- antifluorite Mg2Si: DFT (PBE) V/N 21.4 Å3/atom [lab value: volume 21.22 Å³/atom (diffraction)]
- HfO2(100) slab (space group Pca21), 5.2-Å-thick slab: DFT (PBEsol) CBM depth below vacuum 3.37 eV [lab value: HfO2 (phase not stated): electron affinity 2.5 eV]